DFT results

crystal	space group	system	method	remark	volume per atom [Å³/atom]	experiment
InPS4	I-4	3 GPa	PBE	-	23.0	InPS4 (I-4) at ambient pressure: volume 23.87 Å³/atom (diffraction)
potassium vanadium telluride KVTe2	R3m	-	PBEsol	-	28.3	-
ScFeO3	R-3	-	PBE	-	11.1	-
intermetallic Li2PbSn	P4/mmm	-	PBE	-	21.6	-
NiCoGeSi	Pmm2	biaxial ε∥ = -1%, (100) plane	optB86b-vdW	doubtful: it relaxed to a cell whose proportions differ from the given one's by over 8%	12.1	-
intermetallic MnFePtNi	Pmmm	-	PBE	-	13.1	-
hafnium titanium oxide HfTiO4	Cm	ε_[010] = -2%, uniaxial	PBE	-	13.5	-
Sn3S4Se2	P-3m1	biaxial ε∥ = -0.75%, (0001) plane	PBE+D3(BJ)	-	23.2	-
Zn3CdS3Se	P3m1	-	PET-MAD-S 1.6+D3(BJ) (machine-learned potential)	-	21.4	-
Al2PAs	P3m1	at 2 GPa	GFN1-xTB (tight binding)	-	20.9	-
SiSn	P63mc	-	GFN1-xTB (tight binding)	-	27.5	-
rubidium potassium vanadium fluoride Rb2KVF6	Fm-3m	-	PBEsol	-	17.3	volume 17.36 Å³/atom (diffraction)
PbSi7C8	P3m1	-	PBEsol	-	11.2	-
Mg2STe	P3m1	-	PBEsol	-	27.5	-
CuAu-ordered InCuSe2	-	-	PBE	-	25.4	InCuSe2 (I-42d): volume 24.30 Å³/atom (293 K, diffraction)
orthorhombic tridymite (SiO2)	C2221	-	BKS (force field)	-	14.8	volume 15.08 Å³/atom (diffraction)
intermetallic PdAu4Cu3Sn4	C2/m	ε_[001] = -3.6%, uniaxial	LDA	-	17.2	-
potassium sodium manganese oxide K2NaMn2O4	Fddd	-	PBE+U	-	16.5	-
Y3CCl5	P-62m	-	SevenNet-l3i5 (machine-learned potential)	-	25.2	-
cesium lead tin selenide Cs4PbSnSe6	Cm	biaxial ε∥ = +3%, (001) plane	PET-OMat-S (machine-learned potential)	-	45.4	-
lead titanium oxide PbTiO3	Amm2	-	r2SCAN	-	12.6	PbTiO3 (P4mm): volume 12.62 Å³/atom (298 K, diffraction)
cubic TiBaO3	Pm-3m	-	PBEsol	-	12.6	volume 13.61 Å³/atom (diffraction)
wurtzite BN	-	biaxial ε∥ = -1.6%, (11-20) plane	PET-OMAD-S (machine-learned potential)	-	5.7	unstrained BN (F-43m): volume 5.91 Å³/atom (diffraction)
lead scandium niobium oxide Pb2ScNbO6	P4/mmm	-	PBEsol	-	13.3	-